Computed values

Within GGA-PBEsol, MgTiO3 (C2/m) (remark: without LO-TO splitting) is found to have a highest zone-center phonon of 839 cm⁻¹. Experimentally, MgTiO3 (R-3) has a highest zone-centre phonon of 714 cm⁻¹ (powder, 293 K, Raman spectroscopy).